DFT results

| compound | symmetry | system | theory | volume [Å³ per atom] | lab value |
|---|---|---|---|---|---|
| tetragonal Sr3LaO4 | P4/mmm | - | r2SCAN | 17.1 | - |
| triclinic Ca8Cr3RhV4O24 | P-1 | - | r2SCAN | 10.7 | - |
| orthorhombic Sn3SbTe2 | Immm | - | r²SCAN+rVV10 | 30.4 | - |
| double perovskite strontium aluminum tantalate | Fm-3m | - | HSE06 | 11.8 | - |
| tetragonal CsZn2P2 | I4/mmm | - | r2SCAN | 23.8 | - |
| trigonal Rb4KBa | P-3m1 | no spin | r2SCAN | 85.4 | - |
| Na2BaGaAlO2N2 | P2/m | - | LDA | 13.2 | - |
| monoclinic ThCN | C2/m | - | r2SCAN | 17.0 | - |
| rhombohedral La6IrO12 | R-3 | - | r2SCAN | 16.0 | - |
| LiV2O4 | Fd-3m | - | r2SCAN | 9.9 | volume 10.00 Å³/atom (295 K, diffraction) |
| tetragonal KLiMgSiS4 | I-4 | - | r²SCAN+rVV10 | 21.6 | - |
| trigonal MgHfV2N4 | P-3m1 | - | r2SCAN | 9.7 | - |